Simulation summary

LDA predicts that triclinic C$_{14}$H$_{16}$Cl$_{2}$N$_{2}$O$_{6}$ (space group No. 2) ((100) biaxial strain, ε = +2.4%) has a calculated band-gap energy of 1.3 eV.
HSE06 predicts that tetragonal Ba$_{2}$P$_{2}$O$_{5}$ (space group No. 123) (in the Ba$_{2}$V$_{2}$O$_{5}$ lattice) has a calculated band-gap energy of 0.0 eV.
HSE06@PBE predicts that orthorhombic KCNS (space group No. 57) has a calculated band-gap energy of 5.1 eV.
PBEsol predicts that cubic LiAu$_{2}$ (space group No. 227) (in the LiPt$_{2}$ lattice) has a calculated band-gap energy of 0.0 eV.
N12-SX predicts that monoclinic CaNb$_{2}$S$_{6}$ (space group No. 12) (uniaxial ε_[100] = -3%, ε$_{⊥}$ = 0) has a calculated band-gap energy of 1.7 eV.
GAM gives trigonal Mg$_{3}$Cd$_{3}$S$_{4}$Se$_{2}$ (space group No. 156) (+3% equibiaxial strain in (0001), other strain components zero) a calculated band-gap energy of 1.3 eV.
N12-SX predicts that monoclinic Ag$_{4}$SiGeS$_{6}$ (space group No. 8) (at 8 gigapascals) has a calculated band-gap energy of 1.7 eV.
HSE06 gives tetragonal Pb$_{2}$RuTaO$_{6}$ (space group No. 123) (at 15 gigapascals) a calculated band-gap energy of 0.0 eV.
In experiments on CuGaSnSe4 (tetragonal), the band gap is 1.42 eV. HSE06 predicts that CuGaSnSe4 (space group Imma) has a calculated band-gap energy of 0.7 eV.
HSE06 predicts that tetragonal Sr$_{4}$CaZn (space group No. 123) ((001) biaxial strain, ε = -2.4%) has a calculated band-gap energy of 0.0 eV.
r2SCAN+rVV10 gives Ti8Fe2InGa5 (space group I4/mmm) a calculated band-gap energy of 0.0 eV.
Experiment gives SnSe (orthorhombic Pnma layered) a band gap of 0.94 eV (powder, 300 K, diffuse reflectance). MS1 gives hexagonal SnSe (tin selenide) (space group No. 187) a calculated band-gap energy of 0.0 eV.
HSE06 gives monoclinic K$_{2}$Al$_{2}$S$_{3}$Te (space group No. 5) (in the Ag$_{2}$Al$_{2}$S$_{3}$Te lattice) a calculated band-gap energy of 3.5 eV.
HSEsol gives orthorhombic RbGaTe$_{2}$ (space group No. 40) a calculated band-gap energy of 2.0 eV.
HSE06 gives Ba2ScSnO6 (space group Fm-3m) a calculated band-gap energy of 0.0 eV.
HSE06 gives tetragonal MgHfTiAg (space group No. 99) a calculated band-gap energy of 0.0 eV.
When In0.5Ga0.5N (alloy, wurtzite, P63mc) is measured, the band gap is 1.75 eV (film, 295 K, optical absorption). TPSS predicts that orthorhombic ordered In$_{0.5}$Ga$_{0.5}$N (space group No. 26) has a calculated band-gap energy of 0.3 eV.
r2SCAN+rVV10 predicts that Co3Pt2Ni3 (space group R-3m) has a calculated band-gap energy of 0.0 eV.
HSE06 predicts that PbCd4S5 (space group R3m) has a calculated band-gap energy of 2.1 eV.
PBEsol predicts that tetragonal BaAuGe$_{3}$ (space group No. 107) has a calculated band-gap energy of 0.0 eV.
WC predicts that Cd4SeSTe2 (space group Aem2) has a calculated band-gap energy of 0.5 eV.
PBEsol predicts that orthorhombic Nb$_{3}$VO$_{8}$ (space group No. 47) has a calculated band-gap energy of 0.0 eV.
rev-vdW-DF2 predicts that tetragonal NbF$_{5}$ (niobium pentafluoride) (space group No. 85) (at 1.5 gigapascals) has a calculated band-gap energy of 4.8 eV.
N12 predicts that rhombohedral Ru$_{3}$Co$_{2}$Si$_{5}$ (space group No. 166) has a calculated band-gap energy of 0.0 eV.